Calculated properties

Task: estimate the r²SCAN result for La8Co3 in R-3.
Answer: volume 30.6 Å³ per atom

Q: What does vdW-DF3-opt2 give for PbSnTeSe in R3m?
A: The volume is 30.7 Å³ per atom.

Task: estimate the r²SCAN result for Mo3Pt2N in P4132.
Answer: volume 13.4 Å³ per atom

Task: estimate the r²SCAN result for Ti2NbBi in P42/mmc.
Answer: volume 18.9 Å³ per atom

Task: estimate the HSE result for Bi2ZnF8 in C2/m.
Answer: volume 14.8 Å³ per atom

Task: estimate the r²SCAN result for CaHf3O in Cmcm.
Answer: volume 19.8 Å³ per atom

Task: estimate the r2SCAN+rVV10 result for Ba2Bi2O5 in P21/c.
Answer: volume 18.3 Å³ per atom

Q: What does HSE give for KScGe2O6 in C2/c?
A: The volume is 13.2 Å³ per atom.

Task: estimate the r²SCAN result for Li2Tl in Cmcm.
Answer: volume 18.9 Å³ per atom

Task: estimate the HSE result for Li2CdGeO4 in Pmn21.
Answer: volume 11.7 Å³ per atom
In the lab, Li2CdGeO4 (Pmn21) shows a volume of 11.65 Å³/atom (diffraction).

Task: estimate the r²SCAN result for Fe3Zn5 in P4/mmm.
Answer: volume 13.2 Å³ per atom

Task: estimate the r2SCAN+rVV10 result for Na4Sn2Bi5 in P2/m.
Answer: volume 32.0 Å³ per atom

Q: What does r2SCAN+rVV10 give for Ge2Se3 in R-3m?
A: The volume is 22.1 Å³ per atom.

Q: What does GGA-PBEsol give for ScZr2In in I4/mmm?
A: The volume is 21.6 Å³ per atom.

Task: estimate the r2SCAN+rVV10 result for BiAlTeCl4 in I-4.
Answer: volume 30.5 Å³ per atom
In the lab, BiAlTeCl4 (I-4) shows a volume of 30.81 Å³/atom (diffraction).

Task: estimate the r²SCAN result for Ag2HgSiS4 in I-42m.
Answer: volume 22.4 Å³ per atom

Q: What does r2SCAN+rVV10 give for strontium dioxide in I4/mmm (spin polarisation off)?
A: The volume is 13.7 Å³ per atom.
Measurements on SrO2 (I4/mmm) find a volume of 13.76 Å³/atom (diffraction).

Task: estimate the r²SCAN result for Fe2Pd5 in C2/c.
Answer: volume 14.4 Å³ per atom

Task: estimate the r²SCAN result for Y4Ti3O12 in P-1.
Answer: volume 12.2 Å³ per atom

Q: What does r²SCAN give for double perovskite Ba2ScTaO6 in Fm-3m?
A: The volume is 14.0 Å³ per atom.

Task: estimate the r²SCAN result for europium thioaluminate in Fddd.
Answer: volume 22.9 Å³ per atom

Q: What does r²SCAN give for LiInSiO4 olivine?
A: The volume is 11.0 Å³ per atom.
Experimentally, LiInSiO4 (Pnma) has a volume of 11.02 Å³/atom (293 K, diffraction).

Task: estimate the r²SCAN result for wurtzite gallium(III) antimonide.
Answer: volume 28.8 Å³ per atom

Task: estimate the r²SCAN result for Y4IrIn in F-43m.
Answer: volume 26.7 Å³ per atom